r²SCAN gives Nb2MoO8 [P1] (+2.4% biaxial strain in the (001) plane, other dimensions held) an energy relative to the unstrained cell of 12.66 meV/atom and a mean in-plane stress, positive in tension of 5.476 GPa.
BEEF-vdW gives triclinic Hf$_{2}$Sn$_{2}$Te$_{5}$S$_{3}$ [P1] a density of states within about 0.4 eV of the Fermi level of 0.124 states/eV per atom.
PET-OMAD-S (machine-learned potential) gives tetragonal Si$_{3}$GeSn$_{2}$ [I$\bar{4}$m2] a bulk modulus of 63 GPa.
r²SCAN predicts that orthorhombic ordered Cd$_{0.25}$Zn$_{0.75}$S [Amm2] ((001) biaxial strain, ε = -0.8%) has a longest distance from Cd to its first shell of neighbours of 2.492 Å and a strain normal to the (001) plane of 1.004 %.
Measurements on Y2O3 (Ia-3) find a volume of 14.90 Å³/atom (295 K, diffraction). MACE-MPA-0 (machine-learned potential) predicts that rhombohedral Y$_{2}$O$_{3}$ [R$\bar{3}$c] has a volume of 15 Å³ per atom.
GGA-PBEsol gives monoclinic TaAu$_{5}$ [C2/m] ((001) biaxial strain, ε = +1.5%) a lowest optical phonon at the zone centre (negative if imaginary) of 47.96 cm⁻¹.
PET-OMat-S (machine-learned potential) predicts that cubic YNi$_{4}$In [F$\bar{4}$3m] has a shear modulus (Hill average) of 56.18 GPa, a Young's modulus (Hill average) of 147.4 GPa, an elastic constant C11 of 186.6 GPa, an elastic constant C12 of 102.0 GPa, an elastic constant C44 of 67.94 GPa and a Poisson's ratio (Hill average) of 0.311.
GGA-PBEsol predicts that Cs4HCl2Br [P2/m] has a volume of 41 Å³ per atom.
revTPSS predicts that ScZr3Ga2 [P-4m2] (remark: doubtful: it includes the strain energy of another functional's geometry) has an energy of formation of -0.4 eV per atom.
r2SCAN+rVV10 gives W2CuPt [Pmmm] a calculated band gap of 0.0 eV.
r2SCAN+D4+SOC predicts that monoclinic Ga$_{2}$Sb$_{2}$Te$_{5}$Se [Cm] has a hole mass (harmonic mean over directions) of 0.485 m_e.
PET-OMat-S (machine-learned potential) gives tetragonal AgCuZnSiTe$_{4}$ [I$\bar{4}$] an energy of formation of -0.2 eV per atom.